Simulation summary

beta-cristobalite SiO₂ (#122), uniaxial [110] strain of -2% by BKS (force field) -> average volume per atom 16.5 A^3/atom; vs lab value: unstrained SiO2 (P3221): volume 12.54 Å³/atom (diffraction)
KScO₂ (#194) by PBEsol (remark: without LO-TO splitting) -> highest Γ-point phonon frequency 594 1/cm
SnMo2S5Se (Cm), -3% biaxial strain in the (001) plane by PBEsol+DMFT -> largest persistent d-electron local moment in the paramagnet 0.053 μ_B, max. d-shell μ_inst 1.717 μ_B
HfTi₂InC (#123) by PET-OMat-S (machine-learned potential) (remark: without LO-TO splitting) -> highest Γ-point phonon frequency 616 1/cm
PdNi₂Tl (#123) by MACE-MPA-0 (machine-learned potential) -> average volume per atom 14.9 A^3/atom
P (#38), (001) in-plane biaxial strain of -2% by r2SCAN+D3(BJ) -> energy relative to the unstrained structure 6.700 meV per atom, average in-plane normal stress (+ tensile, − compressive) -2.569 GPa
L12 TiPt₃ (#221) by optB86b-vdW -> D(E) averaged from about 0.2 eV below to about 0.2 eV above EF 0.453 states/eV per atom, average electron speed at the Fermi level 2.491 10⁵ m/s
Ba₂BN₂Cl (#166) by r2SCAN -> formation enthalpy -1.71 eV atom⁻¹
Tl₂MnSnSe₄ (#121), keeping the Tl₂MnSnTe₄ lattice by r2SCAN+rVV10 -> computed band gap Eg 1.02 eV
Ge2Si3C2 (R3m), at 6 GPa by HSE06 -> D(E) averaged from about 0.4 eV below to about 0.4 eV above EF 0.117 states/eV per atom
SiCN₂ (#31), (001) in-plane biaxial strain of +3% by PBEsol -> static dielectric constant ε0 8.9
PbB2ZrS3O3 (P1) by r2SCAN+rVV10 -> computed band gap Eg 2.64 eV